Simulation summary

r²SCAN run on orthorhombic InS (indium monosulfide) (space group #58) finished: b lattice parameter = 10.65 Å, c = 3.962 Å, density ρ = 4.904 g/cm^3, mean nearest-neighbor separation = 2.525 Å, minimum In–neighbor distance d_min = 2.525 Å [experimental value: a = 4.451, b = 10.65, c = 3.946 Å (orthorhombic, single crystal, 275 K, single-crystal X-ray diffraction, on the paper's own axes), density 5.2 g/cm³ (orthorhombic, 298 K)]
PBEsol run on KCuH2O2 (space group C2), at 2.5 GPa (remark: doubtful) finished: b lattice parameter = 5.645 Å, shortest H–neighbor distance in the first coordination shell = 0.998 Å, longest H–neighbour distance in the first coordination sphere = 0.998 Å